First-principles data

- delafossite RhCuO2 in #166: PET-OMAD-S (machine-learned potential) volume 11.5 Å³/atom [measured: volume 11.71 Å³/atom (diffraction)]
- TaVWC2 in R3m: PET-OMat-S (machine-learned potential) volume 11.6 Å³/atom
- AlAg in #156: DFT (PBEsol) volume 16.3 Å³/atom [measured: AlAg (R-3m): volume 17.18 Å³/atom (diffraction)]
- MoWN in #160: DFT (PBEsol) volume 11.8 Å³/atom
- zinc telluride: DFT (PBEsol) volume 27.8 Å³/atom [measured: volume 28.08 Å³/atom (diffraction)]
- Cd2ZnTe3 in I-4m2: DFT-LDA volume 30.9 Å³/atom
- rutile iridium dioxide, (001) biaxial strain, ε = -1.2%: SevenNet-0 (machine-learned potential) volume 10.9 Å³/atom [measured: unstrained IrO2 (P42/mnm): volume 10.68 Å³/atom (diffraction)]
- CsCl-type rhodium aluminide: RPBE volume 13.8 Å³/atom
- Ru3Ta2Ti in #123: DFT (PBEsol) volume 15.0 Å³/atom
- ε-dititanium nitride in #136: MACE-MPA-0 (machine-learned potential) volume 12.3 Å³/atom [measured: volume 12.37 Å³/atom (diffraction)]
- CdTi2 in #139, (001) biaxial strain, ε = +0.8%: vdW-DF-C09 volume 17.8 Å³/atom [measured: unstrained CdTi2 (I4/mmm): volume 18.36 Å³/atom (diffraction)]
- PdBiSe in P213: AM05 volume 22.6 Å³/atom
- yttrium hexaboride in #221, (001) biaxial strain, ε = +4.5%: r2SCAN meta-GGA volume 10.6 Å³/atom
- InAg2Y in #225: PET-OMAD-S (machine-learned potential) volume 20.3 Å³/atom [measured: volume 20.66 Å³/atom (diffraction)]
- Mo2Ta in #139: EAM (force field) volume 16.3 Å³/atom
- Sn2GeSi in #115, (001) biaxial strain, ε = +2.4%: r2SCAN meta-GGA volume 28.7 Å³/atom